LaTeF in P6$_{3}$/mmc / r2SCAN / formation energy from the elements -3.06 eV atom⁻¹
(110)-oriented Sc$_{3}$CoC$_{4}$ surface in Immm, ISPIN = 1 / r2SCAN / E$_{surf}$ 1.91 J m⁻²
Al Σ5(310) STGB with Ca–H co-segregation / VASP (PBEsol) / grain boundary energy -0.603 J m⁻² / mean solute segregation energy -0.930 eV per solute / GB expansion δz 1.34 Å
CaZrNb$_{2}$N$_{4}$ in R-3m / PBE / volume per atom 11.8 Å³ per atom
Bi$_{2}$AcO$_{4}$I in P4/mmm / HSE06 / theoretical minimum direct band gap 2.36 eV
(110)-oriented LaRu$_{4}$B$_{4}$ surface in P4$_{2}$/n, alternative slab cut / PBE / work function 3.19 eV
Rb$_{2}$Sn$_{2}$O$_{3}$ in Cmcm, interstitial H atom (H$_{i}$) / the study of a defect (r²SCAN, against HSE06's band edges) / ΔE$_{f}$ of the defect at midgap under optimal growth conditions for its formation 1.74 eV
Zr$_{3}$N$_{4}$ in C2/m, species: Cr / r2SCAN / energy given off on taking up solid Cr 0.87 eV per Cr atom / relative mass increase Δm/m$_{0}$ for the first Cr uptake step 5.5 %
LaH$_{2}$ in P-3m1 / r²SCAN+rVV10 / theoretical E$_{g}$ 0.00 eV [expt.: LaH2 (Fm-3m): band gap = 0 eV (metallic, no gap)]
HO–Si(NH)–CH$_{2}$–Si–OH dimer on a +0.5% strained surface / PBE / strain and steric energy 1.04 eV per dimer
RbZnF$_{3}$ in P6$_{3}$/mmc / r2SCAN / formation energy from the elements -2.75 eV atom⁻¹
LiScBi in P4/nmm / r²SCAN+rVV10 / volumetric mass density 5.61 g cm⁻³ / formation energy with respect to competing phases 147 meV/atom / energy of cohesion 3.34 eV atom⁻¹ / N(E$_{F}$) 0.44 per eV per atom
ZrVAs in I4/mmm, (001) surface / PET-MAD (on structures that it relaxed, not DFT) / energy barrier for dissociating gaseous H$_{2}$ on the surface from a machine learning force field (MLFF), with structures optimised by the same model 0.71 eV / energy barrier for H$_{2}$(ads) dissociation from a machine learning force field (MLFF), with structures optimised by the same model 0.81 eV
Ag$_{2}$SiSe$_{3}$ in C2/m / HSE06 / theoretical minimum direct band gap 2.03 eV
ordered AlTe$_{0.5}$Se$_{0.5}$ in P-3m1 / r²SCAN+D4 / formation energy from the elements -0.60 eV atom⁻¹
Sr$_{3}$AlP$_{3}$ in Pnma / r2SCAN / volumetric mass density 3.44 g cm⁻³ / energy of cohesion 3.97 eV atom⁻¹
(0001)-oriented CaCu$_{2}$Si surface in P6$_{3}$/mmc / r2SCAN / E$_{surf}$ 1.00 J m⁻²
(001)-oriented Ca$_{2}$MgZn$_{2}$ surface in P4/mbm / RPBE / dissociative adsorption barrier of gas-phase NH$_{3}$ (RPBE) 0.61 eV / DFT-RPBE NH$_{3}$ dissociation barrier relative to the adsorbed molecule 1.15 eV / RPBE energy of the NH$_{3}$ dissociation transition state relative to the gas-phase molecule and clean surface 0.61 eV / adsorption energy of intact NH$_{3}$ (RPBE) -0.54 eV / RPBE energy of NH$_{3}$ fragments coadsorbed on neighboring sites -1.11 eV
CuAuSc$_{2}$O$_{4}$ in R-3m / HSE06 / volume per atom 13.3 Å³ per atom
KPdTe in P4/nmm, (111) surface / r²SCAN+rVV10 (remark: perhaps lowered by a distortion) / E$_{surf}$ 0.22 J m⁻²
NpS in Fm-3m / r2SCAN / elongation of the crystal's equilibrium form 1 / equilibrium morphology flatness 1 / mean surface energy of the equilibrium morphology 0.65 J m⁻²
Y2Ni2In in Cmmm, interstitial H / r2SCAN / binding energy E$_{b}$ of one inserted H atom 0.42 eV / partial atomic volume of a single added H atom 2.3 Å³ / M$_{tot}$(host cell + one H atom) − M$_{tot}$(host cell) 0.00 μ_B
LaPd in Pm-3m / PBE / theoretical E$_{g}$ 0.00 eV
H$_{3}$CO–Si(O)(O)–Si–OH surface dimer under +0.5% strain / PBE / strain and steric energy 0.74 eV per dimer
LiGa2Te4 in P-3m1 / r2SCAN / formation energy from the elements -0.47 eV atom⁻¹
BiZnO$_{2}$Cl in P4/nmm / r²SCAN+D4 / volumetric mass density 5.53 g cm⁻³ / formation energy with respect to competing phases 383 meV/atom / N(E$_{F}$) 0.28 per eV per atom
Ba$_{7}$Al$_{10}$ in R-3m / PBE / theoretical E$_{g}$ 0.00 eV
(111)-oriented NaCuSe surface in P4/nmm / PBE / E$_{surf}$ 0.29 J m⁻²
Li$_{2}$ZrTe$_{3}$ in C2/m / BEEF-vdW / formation energy from the elements -0.91 eV atom⁻¹
(01-12)-oriented PbGeTe$_{2}$ surface in R3m / r²SCAN+rVV10 / E$_{surf}$ 0.44 J m⁻²
Rh$_{2}$GaSn$_{2}$ in P-3m1 / r2SCAN / volume per atom 18.1 Å³ per atom
CaPtZn in Pnma / r2SCAN / formation energy from the elements -0.86 eV atom⁻¹